First-principles data

compound & space group & case & theory & remark & result & observed \\
\hline
EuMg2Ag & Cmcm, No. 63 & - & r²SCAN & - & bulk modulus K 38 GPa & - \\
Co2TaSi2 & I4/mmm, No. 139 & - & HSE06 & - & elastic stiffness constant C33 430.0 GPa; elastic stiffness constant C44 122.2 GPa; ν_VRH 0.266; longitudinal wave velocity of the polycrystalline aggregate 6.638 km/s; transverse acoustic velocity vT in polycrystalline form 3.751 km/s; Debye temperature from elastic wave velocities 537.8 K & - \\
baddeleyite-type TaNO & - & biaxial ε∥ = -0.8%, (010) plane & r²SCAN & - & length of lattice vector a 4.933 Å; lattice constant b 5.062 Å; c 5.145 Å; mass per unit volume 11.06 g cm⁻³; mean distance to the closest neighbouring atom 2.023 Å; smallest first-neighbour distance of oxygen 2.012 Å & TaNO (baddeleyite (monoclinic), P21/c): a = 4.967, b = 5.035, c = 5.183 Å (300 K, powder XRD, on the paper's own axes) \\
lithium hydride & R3m, No. 160 & biaxial ε∥ = -4.5%, (0001) plane & PBEsol & without LO-TO splitting & ω_max(Γ) 1190 1/cm & unstrained LiH (Fm-3m): highest zone-centre phonon 590.4 cm⁻¹ (zone-centre TO phonon) \\
FeB-type MnB & Pnma & - & optB88-vdW & - & near-Fermi-level density of states (DOS, window half-width ≈ 0.2 eV) 0.579 states/eV per atom; spin polarization P close to the Fermi level 34.31 %; maximum local spin moment 1.898 μ_B & - \\
chalcopyrite Ga0.5Al0.5As & - & - & vdW-DF3-opt1 & - & theoretical smallest direct gap 1.025 eV & - \\
Hf2NbInC & P4/mmm, No. 123 & - & PBEsol & without LO-TO splitting & ω_max(Γ) 660 1/cm & - \\
Mn4Pd4BiSb3 & P-43m, No. 215 & - & PBEsol & - & bulk modulus K 106 GPa & - \\